{"compound": "A15 GaNb3", "space_group": "No. 223", "method": "PBE", "ρ [g/cc]": 8.326, "mean NN distance [Å]": 2.666, "lattice parameter a [Å]": 5.180, "mean Ga-site bond distance (CN = 12) [Å]": 2.896, "measured": "a = 5.164 Å (diffraction)"}
{"compound": "Sn2In3Pt3", "space_group": "No. 25", "system": "(100) biaxial strain, ε = -0.5%", "method": "PBE", "remark": "doubtful", "average DOS within approximately ±0.2 eV of the Fermi level [states/eV per atom]": 0.395}
{"compound": "hexagonal WO3", "space_group": "No. 191", "system": "pressurized to 3 GPa", "method": "r2SCAN", "harmonic average of the effective mass of holes over crystal directions [m₀]": 1.854}
{"compound": "CuPd3", "space_group": "No. 47", "method": "EAM (force field)", "average volume per atom [Å^3/atom]": 14.1}